DFT results

Q: What does MACE-MPA-0 (machine-learned potential) give for orthorhombic TaNbO4 in Cmmm?
A: The lowest zone-center optical phonon frequency (negative if imaginary) is 86.38 cm^-1.

Q: What does PET-OMat-S (machine-learned potential) give for tetragonal RuCuAl4 in P4/nmm?
A: The lowest zone-center optical phonon frequency (negative if imaginary) is 22.85 cm^-1.

Q: What does MACE-MPA-0 (machine-learned potential) give for rhombohedral Na2Li2OSe in R-3m?
A: The lowest zone-center optical phonon frequency (negative if imaginary) is -222.7 cm^-1.

Task: estimate the PET-MAD-S 1.6 (machine-learned potential) result for monoclinic Ag2Cu3InSn2 in Pm.
Answer: lowest zone-center optical phonon frequency (negative if imaginary) 40.63 cm^-1

Q: What does MACE-MPA-0 (machine-learned potential) give for orthorhombic Y2ScTaO7 in Cmmm?
A: The lowest zone-center optical phonon frequency (negative if imaginary) is -217.5 cm^-1.

Q: What does PBE give for monoclinic Ti2SiGe in C2/m?
A: The lowest zone-center optical phonon frequency (negative if imaginary) is 74.24 cm^-1.

Task: estimate the PBE result for cubic Sr6N2BiSb in Fm-3m.
Answer: lowest zone-center optical phonon frequency (negative if imaginary) 31.77 cm^-1

Q: What does PET-MAD-S 1.6 (machine-learned potential) give for rhombohedral ZrNb4C2N3 in R-3m?
A: The lowest zone-center optical phonon frequency (negative if imaginary) is 85.33 cm^-1.

Q: What does PET-OMat-S+D3(BJ) (machine-learned potential) give for orthorhombic CaMgAsI in Pmm2 ((001)-plane biaxial strain: +3%, cell clamped out of plane)?
A: The lowest zone-center optical phonon frequency (negative if imaginary) is 47.08 cm^-1.

Q: What does PET-OMat-S (machine-learned potential) give for orthorhombic TaNb3N4 in Pmm2?
A: The lowest zone-center optical phonon frequency (negative if imaginary) is 171.2 cm^-1.

Task: estimate the SevenNet-0 (machine-learned potential) result for wurtzite HgSe in P63mc.
Answer: lowest zone-center optical phonon frequency (negative if imaginary) 17.22 cm^-1

Q: What does MACE-MPA-0+D3(BJ) (machine-learned potential) give for wurtzite cadmium sulphide (under +2.25% shear between [11-20] and [0001])?
A: The lowest zone-center optical phonon frequency (negative if imaginary) is 32.78 cm^-1.

Task: estimate the CHGNet 0.3.0 (machine-learned potential) result for tetragonal SrFe2TiO6 in P4/mmm.
Answer: lowest zone-center optical phonon frequency (negative if imaginary) -332.3 cm^-1

Q: What does PBEsol give for tetragonal zirconium dioxide in P42/nmc (at 3 GPa)?
A: The lowest zone-center optical phonon frequency (negative if imaginary) is 138.3 cm^-1, the mean clamped-ion dielectric constant is 5.613, the long-wavelength index of refraction (isotropic average) is 2.369 and the Δn (n_e − n_o) is -0.114.
Measurements on ZrO2 (baddeleyite, P21/c) at ambient pressure find a size of the birefringence of 0.07 (single crystal, at 589 nm). Measurements on ZrO2 (tetragonal, P42/nmc) find a refractive index of 2.05 (film, visible region, approximate). Measurements on ZrO2 (tetragonal, P42/nmc) at ambient pressure find an electronic permittivity of 4.9 (average over directions).

Task: estimate the PBEsol result for Li3N in P6/mmm (-0.5% biaxial strain in the (0001) plane).
Answer: lowest zone-center optical phonon frequency (negative if imaginary) -104.8 cm^-1

Q: What does PET-MAD-S 1.6 (machine-learned potential) give for trigonal CdSnSeTe in P3m1?
A: The lowest zone-center optical phonon frequency (negative if imaginary) is 43.60 cm^-1.

Q: What does PBEsol give for MgHgS2 in P-4m2 (-2.4% biaxial strain in the (001) plane)?
A: The lowest zone-center optical phonon frequency (negative if imaginary) is 46.06 cm^-1.

Task: estimate the PBE result for monoclinic SiSn in C2/c (biaxial ε_∥ = -0.5%, (001) plane).
Answer: lowest zone-center optical phonon frequency (negative if imaginary) 56.54 cm^-1

Task: estimate the PET-OMat-S (machine-learned potential) result for HfZrGa6 in I4mm.
Answer: lowest zone-center optical phonon frequency (negative if imaginary) 66.44 cm^-1

Task: estimate the PBE result for 6H-SiC in P63mc (+1% biaxial strain in the (0001) plane).
Answer: lowest zone-center optical phonon frequency (negative if imaginary) 140.9 cm^-1, mean clamped-ion dielectric constant 7.162, long-wavelength index of refraction (isotropic average) 2.676 and Δn (n_e − n_o) 0.026
When unstrained SiC (6-layer polytype, P63mc) is measured, the size of the birefringence is 0.043 (at 589 nm, Thibault's sodium-light value). When unstrained SiC (6H, P63mc) is measured, the electronic permittivity is 6.52 and the refractive index is 2.6 (visible range).

Task: estimate the PET-MAD-S 1.6 (machine-learned potential) result for orthorhombic Ag6ZnSn in Pmm2.
Answer: lowest zone-center optical phonon frequency (negative if imaginary) 63.09 cm^-1

Q: What does MACE-MPA-0 (machine-learned potential) give for hexagonal zinc telluride in P6422 (biaxial ε_∥ = +2.25%, (0001) plane)?
A: The lowest zone-center optical phonon frequency (negative if imaginary) is 43.93 cm^-1.

Q: What does SevenNet-0 (machine-learned potential) give for hexagonal Ru2CoNi in P-6m2?
A: The lowest zone-center optical phonon frequency (negative if imaginary) is 75.00 cm^-1.

Task: estimate the PBE result for beta-lead(II) fluoride.
Answer: lowest zone-center optical phonon frequency (negative if imaginary) 94.27 cm^-1, mean clamped-ion dielectric constant 3.291, long-wavelength index of refraction (isotropic average) 1.814 and Δn (n_e − n_o) 0.000
When PbF2 (Fm-3m) is measured, the electronic permittivity is 2.9 (fluorite, approximate value) and the refractive index is 1.767 (CaF2 type, at 589 nm).

Q: What does PET-OMat-S (machine-learned potential) give for tetragonal strontium magnesium molybdate in I4/m?
A: The lowest zone-center optical phonon frequency (negative if imaginary) is 37.94 cm^-1.

Q: What does revPBE give for a two-dimensional (2D) nanosheet of niobium disulfide?
A: The lowest zone-center optical phonon frequency (negative if imaginary) is 202.6 cm^-1.

Task: estimate the PBEsol result for NbMnCoIn in F-43m.
Answer: lowest zone-center optical phonon frequency (negative if imaginary) 183.6 cm^-1

Q: What does MACE-MPA-0 (machine-learned potential) give for rhombohedral TiYAl2O6 in R32?
A: The lowest zone-center optical phonon frequency (negative if imaginary) is -225.1 cm^-1.

Task: estimate the r²SCAN result for cubic SrSnO3 in Pm-3m.
Answer: lowest zone-center optical phonon frequency (negative if imaginary) 85.72 cm^-1

Task: estimate the rVV10 result for ScGe2SbS5 in P3m1.
Answer: lowest zone-center optical phonon frequency (negative if imaginary) -41.70 cm^-1

Task: estimate the PET-MAD-S 1.6 (machine-learned potential) result for CuInSe2 in P-4m2 (at 1 GPa).
Answer: lowest zone-center optical phonon frequency (negative if imaginary) 51.11 cm^-1

Q: What does PET-OMat-S (machine-learned potential) give for tetragonal CoNi4Si10 in I4/m?
A: The lowest zone-center optical phonon frequency (negative if imaginary) is 161.8 cm^-1.